Simulation summary

DFT (r2SCAN) gives Ti7TcO16 (P21/m) a volume of 11.5 Å³ per atom.
DFT (r2SCAN) gives La3ThRu6Os2 (#166) a volume of 19.0 Å³ per atom.
B3LYP predicts that CuBS2 (I-42d) has a volume of 14.8 Å³ per atom.
DFT (r2SCAN) predicts that La8O10F3 (#166) has a volume of 16.4 Å³ per atom.
DFT (r2SCAN) predicts that ZrGaAl2 (#139) has a volume of 17.4 Å³ per atom.
DFT (r2SCAN) predicts that Li3Zn4NbS8 (P2) has a volume of 20.5 Å³ per atom.
DFT (r2SCAN) gives MnSc14HfO24 (#2) a volume of 12.0 Å³ per atom.
DFT (r2SCAN) predicts that Lu6Hf3N10 (#36) has a volume of 12.8 Å³ per atom.
When KAgCO3 (Ibca) is measured, the volume is 14.58 Å³/atom (293 K, diffraction). DFT (r2SCAN) predicts that KAgCO3 (#73) has a volume of 14.3 Å³ per atom.
r2SCAN+U predicts that Ho2Ti2O7 (Fd-3m) has a volume of 11.6 Å³ per atom.
As measured, Ni2ZrSn (Fm-3m) has a volume of 15.45 Å³/atom (diffraction). DFT (r2SCAN) gives Ni2ZrSn (Fm-3m) a volume of 15.4 Å³ per atom.
DFT (r2SCAN) gives HfTiCu (#194) a volume of 17.0 Å³ per atom.
DFT (r2SCAN) gives RhZnSb (#216) a volume of 18.7 Å³ per atom.
DFT (r2SCAN) predicts that BaSrSiO4 (#62) has a volume of 14.8 Å³ per atom.
DFT-PBEsol gives Ba10La2Cu3O6N6 (#71) a volume of 20.0 Å³ per atom.
DFT (r2SCAN) predicts that CsKNaBP2 (#129) has a volume of 30.7 Å³ per atom.
DFT (r2SCAN) gives Ba4ZrS6 (#167) a volume of 28.9 Å³ per atom.
HSE06+D3 gives Cs2LiAgTe2 (P-4m2) a volume of 32.4 Å³ per atom.
DFT (r2SCAN) predicts that Co24Pt5 (#217) has a volume of 11.6 Å³ per atom.
r2SCAN+U gives ZnFe7Si4O16 (P21/c) a volume of 11.0 Å³ per atom.
hybrid DFT (HSE06) predicts that Sr2Be(SO4)(OH)2F2 (C2) has a volume of 12.3 Å³ per atom.
r2SCAN+rVV10 gives Tl2SrCdF6 (#51) a volume of 17.3 Å³ per atom.
DFT (r2SCAN) gives SrLaPd2As2O2 (#99) a volume of 19.5 Å³ per atom.
r2SCAN+rVV10 predicts that NaPaSb2 (#166) has a volume of 31.2 Å³ per atom.